| formula | symmetry | system | method | result | observed |
|---|---|---|---|---|---|
| monoclinic Be15PbS8Te8 | No. 5 | - | DD-r2SCANH with spin-orbit coupling | calculated energy gap 2.08 eV | - |
| orthorhombic zinc germanium nitride | No. 33 | atoms: as cut | G0W0@r2SCAN | calculated E_g (G0W0) 3.50 eV | band gap = 3.42 eV (powder) |
| monoclinic Bi7S48Sb24W | No. 8 | - | r2SCAN+rVV10 | atomic volume 24.8 Å³ per atom | - |
| TmAuW2O8 | P2/c | - | r²SCAN | modulus of rigidity (G) 31 GPa; modulus of elasticity 82 GPa | - |
| IrTaO4 | I41md | - | r2SCAN+rVV10, without spin-orbit coupling, over all directions | effective mass of electrons 2.22 m_e | - |
| Rb2Tl2V2O7 | P-3m1 | - | r2SCAN+U | ΔE_f -2.01 eV/atom | - |
| rhombohedral Ta2Nb5Co6 intermetallic | No. 166 | isolated Zr solute atom | r²SCAN | zirconium heat of solution -0.02 eV; solution energy of Zr at the solubility limit 0.38 eV; change in supercell volume due to one Zr atom 3.0 Å3 | - |
| K2NaFeO3 | C2/m | (11-1) surface | r²SCAN | ionization energy 2.49 eV | - |
| Sb4Se3S3 | P21/m | - | r2SCAN+rVV10 | magnetization M 0.00 μ_B/atom | - |
| β-iron tetraphosphide | - | interstitial beryllium atom | the study of a defect (r2SCAN, against HSE06's band edges) | defect formation energy at mid-gap under the most favorable growth conditions 2.39 eV; formation energy of the interstitial with the Fermi level at midgap, referenced to the pure element 1.65 eV | - |
| monoclinic zirconium nitride Zr5N2 | No. 15 | interstitial phosphorus atom | r²SCAN | P–host binding energy for a single guest atom 1.51 eV; relaxation volume Ω_rel of an interstitial phosphorus atom 13.8 Å3; change in total magnetic moment of the cell on adding one P atom 0.00 Bohr magnetons | - |
| hexagonal Sc2In intermetallic | No. 194 | (11-20) facet | r²SCAN | work function 3.81 eV | - |